compound; space group; measured; method; remark; formation energy [eV/atom]
Al3SrSi; I4mm, #107; -; LAK; -; -0.22
CdCsSbCl6; P312, #149; -; r²SCAN; -; -1.43
Cu2HgGeS2Te2; Fmm2; -; r²SCAN+rVV10; doubtful: it includes the strain energy of another functional's geometry; -0.23
Ag2Y2Se3S; Cm, #8; -; r²SCAN; -; -1.47
GaCuPt2; I4/mmm, #139; -; r²SCAN+SOC; -; -0.49
Ag2MgBa; R-3m, #166; -; GGA-PBEsol; -; -0.24
RhCsSe2; R3m, #160; -; GGA-PBEsol; -; -0.71
ZrTi4VN6; P3m1; -; optPBE-vdW; -; -1.71
Ni4Cu3Ge2; P-3m1, #164; -; HSE; -; -0.16
Zn2La4O; I4/mmm, #139; -; GGA-PBEsol; -; -0.93
VCsN2; Fd-3m, #227; -; GGA-PBEsol; -; -0.86
Na2Rb3I5; Immm, #71; -; mBEEF; -; -1.66
InNiBa; P-6m2, #187; -; PET-OMat-S (machine-learned potential); -; -0.15
In4GeSb2Te; I-42m, #121; -; GGA-PBEsol; -; -0.09
α-PbO2-type germania; -; GeO2 (P3121): formation enthalpy = -550 kJ/mol (298 K, thermochemical tables); LDA; -; -2.01
PdSi; P213; PdSi (Pnma): formation enthalpy = -57.7 kJ/mol (298 K); GGA-PBEsol; -; -0.46